First-principles data

| compound | space group | case | functional | calculated band-gap energy [eV] | experimental value |
|---|---|---|---|---|---|
| AgPt2Se4 | Fd-3m | - | r2SCAN+rVV10 | 0.00 | - |
| half-Heusler LiMgBi | - | - | HSE06 | 1.07 | band gap = 0.4 eV (antifluorite type) |
| Sc2CdO | R-3m | - | HSE06 | 0.00 | - |
| gallium orthotantalate | Pnc2 | - | HSE06 | 5.08 | GaTaO4 (P2/c): band gap = 4.61 eV (powder, diffuse reflectance) |
| germanium diarsenide | Pbam | - | HSE06+D3 | 1.03 | band gap = 1.06 eV |
| NiSbS3 | C2/m | - | r²SCAN | 0.37 | - |
| Bi2SeS2 | Pnma | - | HSE06 | 1.79 | - |
| BiScO4 | P2/c | - | HSE06 | 2.58 | - |
| Be15CdGe16P32 | P-4 | - | HSE06 | 1.60 | - |
| Bi7HgGe8Te20 | P3m1 | ISPIN = 1 | r2SCAN+D4 | 0.00 | - |
| Sr3SiO5 | I4/mcm | - | DD-r2SCANH with spin-orbit coupling | 7.19 | - |
| NaAlTe2 | I4/mcm | - | r2SCANh | 2.28 | - |
| PbLaSe3 | P21/c | - | r2SCAN+rVV10 | 0.00 | - |
| K3AsSe3 | P213 | - | r²SCAN | 2.45 | - |
| barium copper tin sulfide | P3121 | - | an optimally tuned hybrid with spin-orbit coupling | 1.81 | band gap = 1.96 eV (powder, 295 K, diffuse reflectance) |
| Sc3IrO6 | R-3 | start: r²SCAN | GW (G₀W₀@r2SCAN) | 4.09 | - |
| α-tricadmium tellurate | - | - | r2SCAN+rVV10 | 1.38 | - |
| BaFeF5 | P212121 | - | r2SCAN+rVV10 | 2.59 | - |
| YSb3S6 | P21/m | - | an optimally tuned hybrid with spin-orbit coupling | 1.55 | - |
| scotlandite (lead sulphite) | - | - | HSE06 | 4.36 | - |
| BiNi7S16 | R-3 | - | HSE06 | 0.80 | - |
| Mg8Sn8Sb15Te | C2 | - | HSEsol | 0.00 | - |
| AcTaO4 | Cmc21 | - | HSE06 | 4.87 | - |
| BaSi7P10 | P1 | - | HSE06 | 1.37 | - |